Calculated properties

With DFT (PBEsol), we obtain for SnPbSi2Ge4 (Fmm2) (-3% biaxial strain in the (001) plane) a cell volume per atom of 24.5 Å3/atom.
With DFT (PBE), we obtain for Rb2PbO3 (Cmc21) (-2% biaxial strain in the (001) plane) a cell volume per atom of 20.6 Å3/atom. As measured, unstrained Rb2PbO3 (Cmc21) has a volume of 20.34 Å³/atom (diffraction).
Calculations on Al3Fe (Pm-3m) with EAM (force field) yield a cell volume per atom of 15.5 Å3/atom.
With rigid-ion Morse (force field), we obtain for Ba2ZrTiO6 (P4/mmm) (+2.4% uniaxial strain along [001]) a cell volume per atom of 14.0 Å3/atom.
Calculations on MgIn2GeO6 (P-6m2) with MACE-MPA-0 (machine-learned potential) yield a cell volume per atom of 12.3 Å3/atom.
Calculations on ordered Sn0.5Ge0.25Si0.25 (R3m) with PET-MAD-S 1.6 (machine-learned potential) yield a cell volume per atom of 28.2 Å3/atom.
Calculations on Li2TaNbO6 (R-3) (+2.4% biaxial strain in the (0001) plane) with DFT (LDA) yield a cell volume per atom of 10.6 Å3/atom.
With PET-OMat-S (machine-learned potential), we obtain for PtNiCuAl3 (P4mm) a cell volume per atom of 13.4 Å3/atom.